First-principles data

compound; symmetry; case; experimental value; method; remark; static k value
LiCuHBr; R3m, rhombohedral; -; -; DFT-PBE; -; 10
LuNbO4; P2/c; -; LuNbO4 (C2/c): static permittivity 17.4 (ceramic, microwave frequency (GHz)); DFT-PBEsol; -; 18
ordered Sc0.75In0.25N; C2/m, monoclinic; +0.75% isotropic strain within the (001) plane; -; DFT-PBE; -; 53
ordered Ga0.75Al0.25N; P-43m, cubic; -2% isotropic strain within the (001) plane; -; DFT-PBEsol; -; 10
KCuO2; Cmcm; -; -; DFT-PBEsol; doubtful; 7
ZnSiN2; P3m1; -; -; DFT-PBEsol; doubtful; 11
BiSbO4 (bismuth antimonate); Cmmm, orthorhombic; +1.6% isotropic strain within the (001) plane; unstrained BiSbO4 (C2/c): static permittivity 19.3 (powder, microwave dielectric measurement); DFT-PBEsol; -; 24
Mg2ZnO3; P-3m1, trigonal; -; -; revPBE+U+D4; -; 10
gamma-triphosphorus pentanitride; -; under uniaxial strain of -2.4% in the [001] direction; P3N5 (amorphous): static permittivity 4.4 (film, 298 K, plasma-deposited, independent of frequency); DFT-PBEsol; -; 11
AlS; P63mc; -; -; PBE+D3(BJ); -; 8
AlGa2P3; I-4m2, tetragonal; +3% isotropic strain within the (001) plane; -; DFT-PBEsol; doubtful; 12
Cs2NaInCl6; Fm-3m; +1.6% biaxial strain in the (001) plane, other dimensions held; -; DFT-PBEsol; -; 10
CaCl2 (calcium chloride); R-3m, rhombohedral; in the unit cell of CdCl2; unstrained CaCl2 (deformed rutile, Pnnm): static permittivity 10.5; PBE+D3(BJ); -; 5
GeHf2N4; Pm, monoclinic; -; -; DFT-PBEsol; -; 13
ScBN2; P3m1; on the lattice of AlBN2; -; DFT-PBEsol; -; 16
HfGeO4; Cmmm; +1% biaxial strain in the (001) plane; -; DFT (LDA); -; 20
Al3PAs2; P3m1, trigonal; P = 4 GPa; -; DFT-PBEsol; -; 11
NaYbS2; R-3m; on the lattice of NaYbSe2; -; DFT-PBE; -; 21
AsNbO4; P-1, triclinic; -; -; DFT (r2SCAN); -; 19
zinc-blende ZnSe; F-43m; +1% uniaxial strain along [111]; unstrained ZnSe (cubic, F-43m): static permittivity 9.1 (300 K); DFT-PBEsol; doubtful; 10
ceria (CeO2); -; under +3% shear between [110] and [001]; unstrained CeO2 (Fm-3m): static permittivity 26 (bulk); DFT-PBE; -; 32
PbFCl-type SrFBr; -; under uniaxial strain of -1% in the [110] direction; -; DFT-PBE; -; 10
smithsonite (zinc carbonate); R-3c, rhombohedral; +1.6% isotropic strain within the (0001) plane; unstrained ZnCO3 (R-3c): static permittivity 9.58 (powder, coaxial line at 900 MHz); DFT-PBEsol; -; 11
AlGa2N3; Cmc21, orthorhombic; ε = +3.6% along [010], all other strain components zero; -; DFT-PBEsol; -; 10
Sn3PtS7Se; R3m; +0.5% uniaxial strain along [0001]; -; DFT-PBEsol; doubtful; 14
orthorhombic tridymite (SiO2); C2221; +2.4% biaxial strain in the (001) plane; unstrained SiO2 (amorphous, vitreous silica): static permittivity 3.75; DFT-PBE; -; 4
SrCa2F6; P-3m1; -; -; DFT-PBEsol; -; 8
AlVC2; P63mc; -; -; DFT-PBEsol; doubtful; 30
ScNbN2O; Cmmm, orthorhombic; under uniaxial strain of +2% in the [010] direction; -; DFT-PBE; -; 30
defect chalcopyrite zinc indium selenide; -; -; -; DFT (r2SCAN); -; 10
RbI (rubidium iodide); Fm-3m, cubic; in the unit cell of RbBr; unstrained RbI (Fm-3m): static permittivity 4.94 (298 K, at 5 kHz); DFT-PBE; -; 4
MoSSe; P-3m1, trigonal; under uniaxial strain of +4.5% in the [0001] direction; -; PBE+D3(BJ); -; 13